Calculated properties

At the PBEsol level, rock-salt HfN (+0.8% axial strain in the [110] direction) shows a near-Fermi-level density of states (DOS, window half-width ≈ 0.2 eV) of 0.301 states/eV per atom, an average Fermi velocity of 10.96 10⁵ m/s, a ħω_p (directional average) of 9.289 eV, a directionally averaged resistivity–mean free path product of 6.466 10⁻¹⁶ Ω m², an E(ε) − E(0) of 0.822 meV/atom and a uniaxial normal stress (compression negative) of 2.943 GPa. Experiment gives HfN (Fm-3m) a plasma energy of 8.01 eV (film, 295 K, Drude-Lorentz fit to published optical spectra). According to r²SCAN, GaBAs2 (R3m, rhombohedral) has an atomic volume of 18.1 Å3/atom. At the PBEsol level, VNbCN (R3m) shows a product of resistivity and electron mean free path in the ab plane of 7.779 10⁻¹⁶ Ω m² and a ρ_0λ along c of 15.07 10⁻¹⁶ Ω m². At the RPBE level, alpha-Ta2C (-2.4% (0001) biaxial strain) (remark: doubtful) shows an average Fermi velocity of 4.085 10⁵ m/s. According to PBEsol, zinc-blende CdS (F-43m, cubic) (under an applied pressure of 4 GPa) has a K_0 of 80 GPa. In the lab, CdS (P63mc) at ambient pressure shows a bulk modulus of 59 GPa. At the MACE-MPA-0 (machine-learned potential) level, TiRhCoAl (P4mm, tetragonal) shows a G_VRH of 76.78 GPa, a Young's modulus (Voigt–Reuss–Hill average) of 203.0 GPa, an elastic constant C11 of 256.7 GPa, an elastic constant C12 of 170.8 GPa, an elastic constant C13 of 143.3 GPa and an elastic constant C33 of 281.1 GPa. At the PET-OMat-S+D3(BJ) (machine-learned potential) level, GaAlP2 (R3m, rhombohedral) shows an atomic volume of 20.2 Å3/atom. At the PBEsol level, hexagonal close-packed Lu (+2% axial strain in the [0001] direction) shows a near-Fermi-level density of states (DOS, window half-width ≈ 0.2 eV) of 1.679 states/eV per atom, an average Fermi velocity of 3.135 10⁵ m/s, a ħω_p (directional average) of 4.278 eV, an ω_p (basal plane) of 3.632 eV, a free-carrier plasma energy in the c direction of 5.340 eV and a directionally averaged resistivity–mean free path product of 9.425 10⁻¹⁶ Ω m². At the PET-MAD-S 1.6+D3(BJ) (machine-learned potential) level, zinc-blende AlAs (F-43m) (+2% biaxial strain in the (111) plane) shows an atomic volume of 23.3 Å3/atom. Experimentally, unstrained AlAs (F-43m) has a volume of 22.67 Å³/atom (diffraction). At the r²SCAN level, ScSe (Fm-3m, cubic) (at the lattice parameters of LaSe) (remark: without LO-TO splitting) shows a highest optical phonon frequency at Γ of 71 cm⁻¹. According to PBEsol, CdAs2O6 (P-31m, trigonal) (+1.5% axial strain in the [0001] direction) has an E(ε) − E(0) of 0.932 meV/atom and a uniaxial normal stress (compression negative) of 2.096 GPa. At the PBEsol level, AlAg (P4/nmm, tetragonal) shows a near-Fermi-level density of states (DOS, window half-width ≈ 0.2 eV) of 0.385 states/eV per atom and an average Fermi velocity of 8.859 10⁵ m/s. According to HSE06, AlBNAs (R3m, rhombohedral) has a calculated smallest valence-to-conduction band gap at the same k-point of 1.503 eV. At the PBE+SOC level, rock-salt SrSe (Fm-3m) shows a calculated band gap of 2.03 eV. In experiments on it, the optical gap is 3.73 eV (NaCl type, 300 K, absorption edge). At the PET-MAD-S 1.6 (machine-learned potential) level, hexagonal La2O3 (P-3m1, trigonal) shows a mean κ_lat (T = 300 K) of 3.240 W/(m K), a κ_L perpendicular to c at room temperature of 3.526 W/(m K), a lattice thermal conductivity parallel to c (300 K) of 2.669 W/(m K) and an orientation-averaged phonon thermal conductivity at room temperature for isotopically pure material of 3.242 W/(m K). At the PBEsol level, ScInN2 (R-3m, rhombohedral) (remark: without LO-TO splitting) shows a highest optical phonon frequency at Γ of 582 cm⁻¹. At the GLLB-SC level, c-BN shows a reciprocal of the direction-averaged inverse hole effective mass of 0.417 m_e. According to GFN1-xTB (tight binding), InP has an atomic volume of 26.7 Å3/atom. Experimentally, InP (F-43m) has a volume of 25.27 Å³/atom (diffraction). At the PBEsol level, TiNb2N3 (P-6m2, hexagonal) (at the lattice parameters of TiW2N3) shows a ρ(300 K) of 27.1 μΩ cm. According to PBEsol+D3(BJ), Ca2ZnP2 (I4/mmm, tetragonal) has an atomic volume of 24.0 Å3/atom. According to PET-OMat-S (machine-learned potential), NaBiTe2 (R-3m, rhombohedral) has an atomic volume of 33.7 Å3/atom. At the PBEsol level, β-Si3N4 (initial space group P63/m) shows an a-axis lattice constant of 7.627 Å, a c-axis length of 2.911 Å, a ρ of 3.177 g/cm^3, a ⟨d_NN⟩ of 1.737 Å and a smallest separation between any silicon atom and another atom of 1.734 Å. Experimentally, it has a = 7.608, c = 2.91 Å (β) and a density of 3200 kg/m³ (β). According to PBEsol, bcc V (+0.5% axial strain in the [001] direction) has an atomic volume of 13.0 Å3/atom. When unstrained V (Im-3m) is measured, the volume is 13.94 Å³/atom (diffraction). According to PBEsol, cubic Na3SbSe4 (remark: without LO-TO splitting) has a highest optical phonon frequency at Γ of 248 cm⁻¹.